{"compound": "yttrium palladium silicide YPd2Si2", "space_group": "I4/mmm", "system": "(100) slab, 8.2 Å thick film", "experimental value": "bulk YPd2Si2 (I4/mmm): band gap = 0 eV (a metal, no gap)", "method": "HSE06", "calculated bandgap [eV]": 0.00}
{"compound": "Sc-Ru-Bi compound ScRu2Bi", "space_group": "Fm-3m", "system": "(110) slab, 9.1 Å thick film", "method": "HSE12s+SOC", "calculated bandgap [eV]": 0.00}
{"compound": "MgCu3Zn2", "space_group": "P63/mmc", "system": "(10-10) surface, 7.2 Å film", "method": "r2SCAN", "calculated bandgap [eV]": 0.00}
{"compound": "Mg2Al2Se3Te2", "space_group": "P-3m1", "system": "ultrathin sheet, layer count 1", "method": "GAM", "calculated bandgap [eV]": 2.05}
{"compound": "Ti-Ta-Ru compound Ti5TaRu6", "space_group": "Immm", "method": "PBEsol", "calculated bandgap [eV]": 0.00}
{"compound": "Nb-V-W compound Nb5VW4", "space_group": "P4/mmm", "system": "(101) slab, 6.3 Å thick film", "method": "HISS", "calculated bandgap [eV]": 0.00}
{"compound": "Te2O3Cl2", "space_group": "P-1", "method": "HSE06+D3", "calculated bandgap [eV]": 3.92}
{"compound": "Y-Ni-Sn compound Y2Ni2Sn", "space_group": "Immm", "system": "(010) slab, 8.3 Å thick film", "method": "HSE06", "calculated bandgap [eV]": 0.00}